ζ-Nb$_{2}$O$_{5}$ by MACE-MPA-0 (machine-learned potential) -> volume 12.8 Å³/atom; vs experiment: volume = 11.91 Å³/atom (diffraction)
LaWN$_{3}$ [P2$_{1}$/m] by PET-OMAD-S (machine-learned potential) (remark: doubtful: it relaxed to a cell whose proportions differ from the given one's by over 8%) -> ΔH$_{f}$ -0.89 eV/atom
Ge3Si7 [R3m] by GGA-PBEsol -> ΔH$_{f}$ 0.01 eV/atom
MgCu$_{2}$SiS$_{2}$Te$_{2}$ [C2] by PET-OMAD-S (machine-learned potential) -> Debye temperature from elastic constants 270.2 K
Ta$_{2}$As [P-62m] by optB88-vdW -> ΔH$_{f}$ -0.21 eV/atom
Hf$_{4}$NiAl [I422] by PET-OMat-S (machine-learned potential) -> C$_{44}$ 31.96 GPa, Poisson's ratio (Hill) 0.397, speed of sound (longitudinal, polycrystalline) 3.494 km/s, transverse sound velocity v$_{t}$ of the polycrystalline aggregate 1.445 km/s, Debye temperature from elastic constants 182.2 K
ScInAl$_{2}$N$_{4}$ [R-3m], biaxial ε$_{∥}$ = -3.6%, (0001) plane by GGA-PBEsol -> energy relative to the unstrained structure 48.33 meV atom⁻¹, direction-averaged in-plane stress σ$_{ip}$ (positive for tension) -22.44 GPa
YNi$_{3}$Al$_{2}$ [Cmmm] by LAK -> electronic DOS in a window of about ±0.2 eV centered on the Fermi energy 0.713 states/eV per atom
CrN$_{2}$ [P-6m2] by BEEF-vdW (remark: without LO-TO splitting) -> highest phonon wavenumber at q = 0 (without LO–TO splitting) 1114 cm⁻¹
Ti$_{4}$AlSiN$_{2}$ [P-6m2] by r²SCAN -> electronic DOS in a window of about ±0.2 eV centered on the Fermi energy 0.437 states/eV per atom
rhombohedral Bi$_{2}$Se$_{3}$ [R-3m], uniaxial strain ∥ [11-20]: +2.4% by LDA -> frequency of the lowest Γ-point optical mode (negative values denote imaginary frequencies) 45.11 cm⁻¹
Sr$_{4}$Mg$_{2}$BiAsSb$_{2}$ [Pm], lattice parameters set to Ba$_{4}$Mg$_{2}$BiAsSb$_{2}$ values by HLE17 -> calculated energy gap 1.25 eV
Y$_{2}$NiZnSi$_{2}$ [Pmm2], pressure: 10 GPa by PET-OMat-S (machine-learned potential) (remark: without LO-TO splitting) -> highest phonon wavenumber at q = 0 (without LO–TO splitting) 391 cm⁻¹
SrAlPd2Ga [I-4m2] by r²SCAN+rVV10 -> volume 20.0 Å³/atom
K$_{3}$InI$_{4}$ [I4/mmm] by GGA-PBEsol -> frequency of the lowest Γ-point optical mode (negative values denote imaginary frequencies) 19.04 cm⁻¹, average electronic part of the relative permittivity 4.020, directionally averaged long-wavelength refractive index 2.005
Mg$_{3}$ZrRh$_{4}$ [P4/mmm] by LDA -> electronic DOS in a window of about ±0.2 eV centered on the Fermi energy 0.362 states/eV per atom
Co$_{2}$NbSi$_{2}$ [I4/mmm] by r²SCAN -> ρ$_{calc}$ 7.053 g/cc, average nearest-neighbor distance ⟨d$_{NN}$⟩ 2.320 Å, lattice parameter a 3.599 Å, length of lattice vector c 9.703 Å, average Nb-site bond length (16 nearest neighbors) 2.908 Å
KMg2Cd2Sb3 [R-3m] by r²SCAN -> ΔH$_{f}$ -0.46 eV/atom
BaSn$_{2}$Te$_{3}$ [C2/c] by r²SCAN -> ΔH$_{f}$ -0.80 eV/atom
YTa$_{2}$Ni$_{2}$ [I4/mmm] by GGA-PBEsol (remark: without LO-TO splitting) -> highest phonon wavenumber at q = 0 (without LO–TO splitting) 264 cm⁻¹
Y$_{2}$In [P6$_{3}$/mmc], uniaxial ε_[1-100] = +2.4%, ε$_{⊥}$ = 0 by r²SCAN -> average nearest-neighbor distance ⟨d$_{NN}$⟩ 3.224 Å, minimum first-shell coordination distance d$_{min}$ of Y 3.143 Å, longest Y–X distance (X = first-shell neighbor) 3.645 Å
YIrCoSi$_{2}$ [I-4m2] by GGA-PBEsol -> C$_{33}$ 292.1 GPa, C$_{44}$ 110.4 GPa, direction-averaged Drude plasma frequency 4.089 eV, basal-plane Drude plasma energy ħω_p 3.478 eV, c-axis Drude plasma frequency 5.096 eV, (ρλ)_avg over directions 15.39 10⁻¹⁶ Ω m²
HfSnS2Se2 [Imm2] by PET-OMAD-S (machine-learned potential) -> frequency of the lowest Γ-point optical mode (negative values denote imaginary frequencies) 35.45 cm⁻¹, isotropic average of the lattice thermal conductivity tensor at 300 K 2.220 W/m·K, orientation-averaged phonon thermal conductivity at 300 K for isotopically pure material 2.231 W/m·K
IrAsO4 [I41md] by r²SCAN+rVV10 -> calculated energy gap 0.00 eV